GdMgGaO4 (Pnma) was studied in r²SCAN, where its enthalpy of formation equals -2.88 eV/atom.
Within r²SCAN, CaHf₃N₄ (#221) is found to have an enthalpy of formation of -1.78 eV/atom.
CaBi (P63/mmc) was studied in r2SCAN+rVV10, where its enthalpy of formation equals -0.94 eV/atom.
EuMoO₄ (#88) was studied in r2SCAN+U, where its enthalpy of formation equals -2.68 eV/atom.
CaRhO₄ (#60) was studied in r²SCAN, where its enthalpy of formation equals -1.48 eV/atom.
Within r2SCAN+U, YMg₃₀NiO₃₂ (#123) is found to have an enthalpy of formation of -2.97 eV/atom.
CaPdCu (#62) was studied in r²SCAN, where its enthalpy of formation equals -0.42 eV/atom.
Within r²SCAN, Au₃In₂Ga (#63) is found to have an enthalpy of formation of -0.23 eV/atom.
Within r²SCAN, ZnAlAsS (#160) is found to have an enthalpy of formation of -0.80 eV/atom.
Within r²SCAN, LaIrGe (#109) is found to have an enthalpy of formation of -0.94 eV/atom.
YInTe₃ (#36) was studied in HSE06+D3, where its enthalpy of formation equals -0.94 eV/atom.
BaPbSi₂O₆ (#63) was studied in r²SCAN, where its enthalpy of formation equals -2.82 eV/atom.
Ta₄Nb₂C₅ (#12) was studied in r²SCAN, where its enthalpy of formation equals -0.71 eV/atom.
Within r2SCAN+rVV10, Rb2TeO3 (C2/m) is found to have an enthalpy of formation of -1.64 eV/atom.
Within r²SCAN, Zr₄TlC₃ (#194) is found to have an enthalpy of formation of -0.90 eV/atom.
Within HSEsol, LaAgF₄ (#123) is found to have an enthalpy of formation of -3.23 eV/atom.
Sc₂OsAu (#225) was studied in r²SCAN, where its enthalpy of formation equals -0.63 eV/atom.
CsTlPb (#8) was studied in PBEsol, where its enthalpy of formation equals -0.16 eV/atom.
Within r2SCAN+rVV10, CdAlBiTe (R3m) is found to have an enthalpy of formation of -0.25 eV/atom.
Pb₂(BO₃)Br (#150) was studied in r²SCAN, where its enthalpy of formation equals -1.79 eV/atom.
SrZrSe₃ (#62) was studied in r2SCANh, where its enthalpy of formation equals -1.93 eV/atom.
SrPd₃O₄ (#223) was studied in r²SCAN, where its enthalpy of formation equals -1.31 eV/atom.
Within r2SCAN+U, MnPd₃O₆ (#65) is found to have an enthalpy of formation of -0.97 eV/atom.
VMn2B4 (Immm) was studied in r²SCAN, where its enthalpy of formation equals -0.63 eV/atom.
In the lab, ScSb (Fm-3m) shows a formation enthalpy of -224 kJ/mol (298 K, direct synthesis calorimetry). rock-salt ScSb was studied in r2SCAN+rVV10, where its enthalpy of formation equals -1.13 eV/atom.
Within vdW-DF3-opt2, TlPbSe₂ (#59) is found to have an enthalpy of formation of -0.39 eV/atom.
Cu₂Ge₃O₈ (#12) was studied in r2SCAN+U, where its enthalpy of formation equals -1.52 eV/atom.
Within HSE06, BaPbTeO₆ (#149) is found to have an enthalpy of formation of -1.49 eV/atom.
Within r2SCAN+U, LTT La₂NiO₄ is found to have an enthalpy of formation of -3.04 eV/atom.
Li₄GeO₄ (#63) was studied in HSE06, where its enthalpy of formation equals -2.06 eV/atom.
Within r²SCAN, Mn₃SnH (#221) is found to have an enthalpy of formation of -0.10 eV/atom.
Within r2SCAN+rVV10, AlI₃Cl₄ (#31) is found to have an enthalpy of formation of -0.94 eV/atom.